r2SCAN run on ordered Sc₀.₂₅Ga₀.₂₅Al₀.₅N in P2/m, no. 10 finished: electron band mass = 0.31 mₑ
LDA run on InCl in Cmcm, no. 63, under biaxial strain of +0.75% in the (001) plane finished: V/N = 25.7 Å^3/atom; vs measured: unstrained InCl (P213): volume 29.56 Å³/atom (diffraction)
PBEsol run on ZrNi₂P₂ in I4/mmm, no. 139, under biaxial strain of -0.5% in the (100) plane finished: DOS near E_F (about ±0.2 eV) = 0.362 states/eV per atom, E_strained − E_unstrained = 0.652 meV/atom, mean in-plane stress σ_∥ (positive = tensile) = -1.798 GPa
HSE06 run on L21 MnNi₂Al finished: DOS near E_F (about ±0.2 eV) = 0.190 states/eV per atom, spin polarization near E_F = 13.44 %, largest on-site spin moment = 4.135 Bohr magnetons